Compound; Symmetry; Case; Functional; Remark; Result; observed
RhNi2Cu; Cmmm; -; LDA; doubtful; total magnetic moment per atom 0.08 Bohr magnetons per atom; -
2H-GaS; -; -; PBE+D2; -; calculated bandgap energy 1.53 eV; band gap 2.59 eV (hexagonal, indirect)
B2 RhAl; -; -; r²SCAN; -; "density of states within about 0.2 eV of the Fermi energy 0.242 states/eV per atom; ⟨vF⟩ 6.124 10⁵ m/s; Hill-averaged shear modulus GH 106.2 GPa; Hill-averaged Young's modulus 273.7 GPa; single-crystal elastic constant C11 331.2 GPa; single-crystal elastic constant C12 159.1 GPa"; -
Sr2HfSnO6; I4/m, No. 87; -; WC; doubtful; hole effective mass (harmonic mean over directions) 2.241 m₀; -
MnS; R-3m; +1.6% uniaxial strain along [0001]; r²SCAN; -; cell volume per atom 17.3 Å3/atom; unstrained MnS (F-43m): volume 21.95 Å³/atom (diffraction)
Cd2SeS; R3m, No. 160; -; PBE; -; "calculated density 4.996 g/cc; mean nearest-neighbour distance 2.598 Å"; -
hcp Cd; P63/mmc, No. 194; -; MACE-MPA-0 (machine-learned potential); without LO-TO splitting; highest optical phonon frequency at Γ 85 cm-1; -
SnSiO4; Cmmm, No. 65; -3% biaxial strain in (001), no Poisson relaxation; GW (G0W0@PBEsol); -; calculated lowest direct band-gap energy E_dir 5.162 eV; -
HfAu2; I4/mmm, No. 139; P = 2 GPa; PBEsol; -; cell volume per atom 17.7 Å3/atom; -
VNiSi; F-43m, No. 216; -; PBE; -; lowest zone-centre optic mode frequency (negative when imaginary) 268.9 cm-1; -
CaFe4O7; C2/c, No. 15; -; PBE+U; -; "length of lattice vector a 14.19 Å; b 9.674 Å; c-axis lattice parameter 5.539 Å; lattice parameter β (conventional cell) 111.3 deg"; -
Ta2Mo2O11; R-3m; -; LDA+U; -; average electron effective mass 0.66 m₀; -